antifluorite lithium selenide (under biaxial strain of +1.5% in the (110) plane, other dimensions fixed) was studied in SevenNet-l3i5 (machine-learned potential), where its strain energy per atom equals 2.086 meV per atom and its mean in-plane stress σ_∥ (positive = tensile) equals 1.164 GPa. Within PBE+D3(BJ), WMoS3Se in Cm (-3% biaxial strain in the (100) plane) is found to have an a-axis lattice constant of 24.81 Å, a cell length b of 3.091 Å, a unit cell dimension c of 5.354 Å, a ρ of 7.379 g/cm3, an average nearest-neighbor distance of 2.406 Å and a shortest bond length from W to its first coordination sphere of 2.378 Å. Within DFT (PBEsol), Ca2In3As3 in P4mm is found to have an a-axis lattice constant of 4.424 Å, a unit cell dimension c of 9.466 Å, a ρ of 5.820 g/cm3 and an average nearest-neighbor distance of 2.968 Å. Within DFT (PBEsol), alpha-VSO5 in P4/n (spins alternating (100) planes) is found to have a ρ of 3.429 g/cm3 and an average nearest-neighbor distance of 1.516 Å. Measurements on VSO5 (α, P4/n) find a density of 3.36 g/cm³ (powder, X-ray density). Within GFN1-xTB (tight binding), rock-salt InN in Fm-3m (+2.4% biaxial strain in the (001) plane, other dimensions held) (remark: without LO-TO splitting) is found to have a highest Γ-point phonon frequency of 271 cm-1. In the lab, InN (F-43m) shows a highest zone-centre phonon of 457 cm⁻¹ (film, Raman scattering). Within DFT (PBEsol), tetragonal BTO is found to have an atomic volume of 12.7 Å3/atom. Measurements on BaTiO3 (P4mm) find a volume of 12.86 Å³/atom (diffraction). Within DFT (PBE), ordered Hf0.25Ti0.75S2 in P-4m2, no. 115 is found to have a ΔH_f of -1.04 eV atom⁻¹. Within r2SCAN meta-GGA, MoSi2-type CuHf2 (under biaxial strain of +1.6% in the (001) plane, other dimensions fixed) is found to have a min. optical phonon freq. at Γ (imag. as negative) of 116.5 cm-1. CoMgO2 in P3m1, no. 156 was studied in DFT (PBEsol), where its atomic volume equals 11.6 Å3/atom. Within rev-vdW-DF2, WTaS4 in P-6m2, no. 187 is found to have a ΔH_f of -1.07 eV atom⁻¹. SbAl3PAs3 in Pm was studied in DFT-LDA, where its ΔH_f equals -0.23 eV atom⁻¹. NaAg4Sb2 in R-3m (-1.5% uniaxial strain along [1-100]) was studied in PET-OMat-S (machine-learned potential), where its strain energy per atom equals 0.640 meV per atom and its uniaxial stress σ (positive in tension) equals -0.593 GPa. Within MACE-MPA-0 (machine-learned potential), Mo2HfN3 in P-3m1, no. 164 is found to have a ΔH_f of -0.64 eV atom⁻¹. YGa2 in P6/mmm (+3% uniaxial strain along [0001], other dimensions held) was studied in DFT (PBEsol), where its min. optical phonon freq. at Γ (imag. as negative) equals 20.06 cm-1. Al2BiYO6 in R32, no. 155 was studied in MACE-MPA-0 (machine-learned potential), where its atomic volume equals 10.8 Å3/atom. lutetium fluoride in P-3m1, no. 164 (-1.2% axial strain in the [0001] direction) was studied in SevenNet-0 (machine-learned potential), where its min. optical phonon freq. at Γ (imag. as negative) equals 123.8 cm-1. Within DFT-LDA, Al2Cu3Ag3 in Pm, no. 6 is found to have a ΔH_f of -0.10 eV atom⁻¹. Ge3Si2C in Cm, no. 8 (applied [001]–[010] shear of +1.5%) was studied in PET-OMAD-S (machine-learned potential), where its strain energy per atom equals 0.540 meV per atom and its shear stress τ equals 0.620 GPa. Within SevenNet-l3i5 (machine-learned potential), TiZrHfN3 in P3m1, no. 156 (+0.5% axial strain in the [0001] direction) is found to have an atomic volume of 11.3 Å3/atom. Within SevenNet-0 (machine-learned potential), V2CaAs2 in P-3m1, no. 164 (+0.75% (0001) biaxial strain) is found to have a strain energy per atom of 0.747 meV per atom and a mean in-plane stress σ_∥ (positive = tensile) of 0.808 GPa. MoTa2Se8 in Cmmm, no. 65 was studied in PET-OMAD-S (machine-learned potential), where its min. optical phonon freq. at Γ (imag. as negative) equals 28.74 cm-1. InGa2AsSb2 in P3m1 (+0.75% shear strain between [0001] and [1-100]) was studied in DFT (PBEsol), where its average nearest-neighbor distance equals 2.617 Å, its shortest bond length from As to its first coordination sphere equals 2.585 Å and its maximum distance from As to its first-shell neighbors equals 2.624 Å. Within DFT (PBE), BiTiBaNaO6 in F-43m, no. 216 (at 12 GPa) is found to have an average electron effective mass of 0.36 mₑ. FeBiLaScO6 in R3, no. 146 (+1.5% axial strain in the [0001] direction) was studied in PBE0 (remark: not the ground state), where its calculated energy band gap equals 4.24 eV. Within DFT (PBEsol), niobium-germanium in Pm-3m, no. 221 is found to have an atomic volume of 16.6 Å3/atom. As measured, Nb3Ge (Pm-3n) has a volume of 17.25 Å³/atom (diffraction). Within DFT (PBE), Al2In4P5As in Pm, no. 6 is found to have an atomic volume of 24.8 Å3/atom. Within DFT (PBEsol), HfCrAgS4 in P2/m, no. 10 is found to have a shortest bond length from Hf to its first coordination sphere of 2.506 Å and a maximum distance from Hf to its first-shell neighbors of 2.509 Å. Within DFT-LDA, ordered Ge0.375Si0.625 in Amm2, no. 38 (-2.4% axial strain in the [010] direction) is found to have a strain energy per atom of 6.012 meV per atom and a uniaxial stress σ (positive in tension) of -3.887 GPa. Within WC, Cu2Pt in P-3m1, no. 164 is found to have a ΔH_f of -0.09 eV atom⁻¹. Within r2SCAN meta-GGA, ordered Ta0.5Nb0.5O2 in Pmmm, no. 47 is found to have a maximum distance from Ta to its first-shell neighbors of 2.078 Å. TiSnN2 in R-3m, no. 166 (at 5 GPa) was studied in DFT (PBEsol), where its a-axis lattice constant equals 3.058 Å, its unit cell dimension c equals 17.34 Å, its ρ equals 6.902 g/cm3, its average nearest-neighbor distance equals 2.190 Å, its shortest bond length from Sn to its first coordination sphere equals 2.510 Å and its maximum distance from Sn to its first-shell neighbors equals 2.510 Å. Within DFT (PBE), Cr2CN in P4/mmm, no. 123 (remark: not the ground state) is found to have a DOS within ~0.2 eV of E_F of 0.733 states/eV per atom, an average v_F of 2.479 10⁵ m/s, a degree of spin polarisation around E_F of 36.02 %, a G_H of 129.9 GPa, a Young's modulus (Voigt–Reuss–Hill average) of 330.6 GPa and an elastic constant C11 of 440.1 GPa.